crystal & space group & system & method & remark & result & measured \\
\hline
rock-salt InN(110) surface & - & 6.6 Å film & revPBE & doubtful: it includes the strain energy of another functional's geometry & E_surf 1.20 J/m² & - \\
Ba3HfTi2O9 & Pmm2 & Sr dopant on a Ba site (site 1 of 2), 1 in 6 & RPBE & doubtful: it includes the strain energy of another functional's geometry & substitutional energy -0.12 eV & - \\
Sc4AlInN6 & C2/m & Cd dopant on a Sc site (site 1 of 2), 1 in 8 & r²SCAN+rVV10 & - & total spin moment per cell 1 μ_B; max. atomic spin moment ms 0.186 μ_B & - \\
stishovite (SiO2) & P42/mnm & (110) surface, 6.0 Å film & DFT (PBE) & - & ionization energy 8.11 eV & SiO2 (amorphous): ionisation energy = 9.4 eV \\
NiV2O6 & C2/m & 2D form, 1 layer & rev-vdW-DF2 & - & mean nearest-neighbour (NN) spacing 1.731 Å; distance between the outermost atomic planes 6.083 Å; cell parameter a 3.087 Å; unit cell dimension b 9.577 Å & - \\
α-quartz GeO2(0001) surface & - & 7.6 Å film & DFT (PBE) & - & calculated energy gap 2.83 eV & bulk GeO2 (hexagonal, quartz type, P3121): band gap = 6.6 eV \\
ordered Si0.5Ge0.1Sn0.4 & R3m & - & GFN1-xTB (tight binding) & - & elastic stiffness coefficient c44 21.07 GPa; ν (Hill average) 0.343; Vickers hardness (empirical model) 3.545 GPa & - \\
PtGe2 & Pnnm & neutral Pt interstitial, 24-atom cell, Pt-rich & LAK & doubtful: it includes the strain energy of another functional's geometry & E_form 1.43 eV & - \\
Bi4Sb2Te4S5 & - & sheet & vdW-DF-C09 & doubtful: it includes the strain energy of another functional's geometry & heat of formation -0.23 eV per atom & - \\
SrZn2Sb2(10-11) surface & P-3m1 & 6.9 Å film & DFT (PBEsol) & - & calculated energy gap 0.49 eV & bulk SrZn2Sb2 (P-3m1): band gap = 0.27 eV (polycrystal, thermal gap from the Seebeck maximum) \\
half-Heusler TiNiSn & F-43m & La dopant on a Ti site, 1 in 8 & DFT (PBE) & doubtful: the moment doesn't fit the electron count, so bands are partly filled on this k-mesh & total spin moment per cell 0.761 μ_B; max. atomic spin moment ms 0.093 μ_B & - \\
ordered Mg0.25Zn0.75O & P3m1 & neutral Mg interstitial, 32-atom cell, from the pure elements & DFT (PBEsol) & doubtful: the cell, or its vacuum, may be too small for this result & E_form 1.63 eV & - \\
MnP-type WP & Pnma & (100) surface, 5.8 Å film & DFT (PBEsol) & - & near-Fermi-level density of states (DOS, window half-width ≈ 0.2 eV) 0.568 states/eV per atom & - \\
ScIn2Al3Mg3O12 & Cm & - & DFT (PBEsol) & doubtful & reciprocal of the direction-averaged inverse hole effective mass 2.314 m0 & - \\
Na2TaNbO6 & P4/m & - & DFT (PBE) & - & reciprocal of the direction-averaged inverse hole effective mass 1.667 m0 & - \\
δ1-MoN & - & - & PET-OMat-S (machine-learned potential) & - & heat of formation -0.40 eV per atom & MoN (phase not stated): formation enthalpy = -17 kcal/mol \\
Nb4CN & P21/m & - & PET-OMAD-S (machine-learned potential) & - & min. optical phonon freq. at Γ (imag. as negative) 98.85 cm^-1 & - \\
ordered NaMnAs0.5Sb0.5 & P4mm & - & DFT (PBEsol) & - & max. atomic spin moment ms 3.444 μ_B & - \\
Ta2W2Mo(010) surface & Cm & 4.5 Å film & r2SCAN meta-GGA & - & workfunction 4.63 eV & - \\
brucite (MgH2O2) & - & 2D form, 5 layers & PBEsol+D3 & doubtful & me* 0.61 m0 & - \\
Cd3SSeTe & Imm2 & (100) surface, 8.9 Å film & DFT (PBE) & - & E_surf 0.24 J/m² & - \\
Ir & - & (111) slab, about 11 Å thick, with Ru for the outermost Ir & vdW-DF & - & near-Fermi-level density of states (DOS, window half-width ≈ 0.2 eV) 1.237 states/eV per atom & - \\
La4S5O(010) surface & Cm & 6.4 Å film & DFT (PBE) & - & calculated lowest direct bandgap 2.137 eV & - \\
ordered In0.5Ga0.5P(100) surface & Pmn2_1 & 4.0 Å film & MACE-MPA-0+D3(BJ) (machine-learned potential) & - & E_surf 0.72 J/m² & - \\
SnPt2S2Se4 & C2 & 2D form, 1 layer & r²SCAN+D3(BJ) & - & ionization energy 6.26 eV & - \\
trigonal LiNbO3 & - & - & MACE-MPA-0+D3(BJ) (machine-learned potential) & - & volume 10.8 Å³ per atom & volume = 10.62 Å³/atom (293 K, diffraction) \\
rutile CoF2 & - & neutral interstitial Li, under -1.6% of biaxial strain in the (001) plane, 24-atom cell & DFT (PBEsol) & - & greatest distance moved by any host atom 0.151 Å & - \\
ordered W0.5Mo0.5Se0.25S1.75 & Cm & neutral S vacancy (site 1 of 7), 24-atom cell & GFN1-xTB (tight binding) & - & calculated occupied-unoccupied gap 0.188 eV & - \\
HfRuTiN3 & Imm2 & (010) surface, 8.3 Å film & DFT (PBEsol) & - & ionization energy 3.69 eV & - \\
1T-SnSe2 & P-3m1 & sheet, 5 layers & HSE06 hybrid DFT & - & calculated energy gap 1.13 eV & bulk SnSe2 (CdI2 type, P-3m1): band gap = 0.97 eV (single crystal, 300 K, indirect, forbidden transitions, optical absorption edge) \\
ordered Rb0.5K0.5Br0.5I0.5 & P4/mmm & neutral Rb on the K site, 32-atom cell & DFT (PBE) & - & mean outward displacement of first-shell atoms from the defect site 0.064 Å; greatest distance moved by any host atom 0.066 Å & - \\
ordered Sn0.5Si0.5O2 & P2_1 & Bi dopant on a Sn site, 1 in 4 & r2SCAN meta-GGA & - & cell parameter a 5.330 Å; unit cell dimension b 4.320 Å; cell parameter along the c axis 7.819 Å; average distance from the dopant site to its 5 nearest neighbors 2.209 Å; ΔV_atom/V_atom 3.047 % & - \\